DFT results

compound & space group & system & theory & result & experiment \\
\hline
C4 W9 & No. 155 & - & r²SCAN & shear modulus μ 177 GPa; Young's modulus E 454 GPa & - \\
N3 Y2 Zr1 & No. 139 & - & r²SCAN & magnetic moment per atom 0.00 μ_B/atom & - \\
Al1 Ga2 N3 & No. 44 & - & G0W0 with spin-orbit coupling & theoretical VBM–CBM gap 4.23 eV & Al1 Ga2 N3 (alloy, P63mc): band gap 4.09 eV (film, photoluminescence peak) \\
O2 Rb5 & No. 15 & - & r2SCAN+rVV10 & formation energy per atom -0.91 eV per atom & - \\
Mo3 Se8 W1 & No. 187 & W-site Ti & r2SCAN+rVV10, against HSE06's band edges & EA − EV 0.31 eV; distance of the deepest charge transition level from the closer band edge 0.59 eV & - \\
Bi1 Y2 & No. 139 & - & r²SCAN & bulk modulus B 54 GPa & - \\
Li2 Ni3 O8 Sn1 & No. 12 & neutral vacant Ni site & r2SCAN+U & vacancy-induced Δμ_tot -4 μ_B & - \\
ThB2O5 & C2/c & - & r²SCAN & elongation of the equilibrium crystal shape 1.1; flatness of the Wulff construction 1.25; fractional area of the dominant set of symmetry-equivalent faces on the Wulff polyhedron 32 %; weighted surface energy of the Wulff shape 0.74 J/m^2; ΔEf (5 nm particle) -3.095 eV per atom; equilibrium morphology sphericity 0.85 & - \\